{"compound": "monoclinic InSe", "space_group": "C2/m", "system": "sheet, 2 layers", "method": "r²SCAN+D3(BJ)", "CBM depth below vacuum [eV]": 3.79, "expt.": "InSe (layered, R3m): electron affinity 4.45 eV (few layers)"}